DFT results

monoclinic TaVS5 (Pm), at 12 GPa by DFT-PBE => density of states within about 0.2 eV of the Fermi level 0.581 states/eV per atom
monoclinic SnSi4C2Ge3 (Cm), +2% uniaxial strain along [001] by GFN1-xTB (tight binding) => density of states within about 0.2 eV of the Fermi level 0.158 states/eV per atom, energy relative to the unstrained cell 3.867 meV/atom, uniaxial stress, positive in tension 3.465 GPa
FeRhPdNi (Pmmm) by LAK => density of states within about 0.2 eV of the Fermi level 0.396 states/eV per atom, mean Fermi velocity 5.599 10⁵ m/s, spin polarisation near the Fermi level -28.85 %, largest spin moment on one atom 3.372 μB
BaPbH6 (R-3m), at 8 GPa by DFT-PBEsol (remark: doubtful) => density of states within about 0.2 eV of the Fermi level 0.018 states/eV per atom
trigonal In3Te2S (P-3m1), +1.5% biaxial strain in the (0001) plane by RPBE+D3 => density of states within about 0.2 eV of the Fermi level 0.451 states/eV per atom
cubic PtHgSi (F-43m) by AM05 => density of states within about 0.2 eV of the Fermi level 0.481 states/eV per atom, mean Fermi velocity 8.321 10⁵ m/s
B1 titanium carbide, at 4 GPa by DFT-PBEsol => density of states within about 0.2 eV of the Fermi level 0.151 states/eV per atom, mean Fermi velocity 5.619 10⁵ m/s
rock-salt chromium nitride by MS2 (remark: not the ground state) => density of states within about 0.2 eV of the Fermi level 0.566 states/eV per atom, mean Fermi velocity 2.355 10⁵ m/s, spin polarisation near the Fermi level 74.15 %, largest spin moment on one atom 2.710 μB [lab value: ordered moment 2.4 μB (for Cr, in the orthorhombic phase below the Néel point, by neutron diffraction)]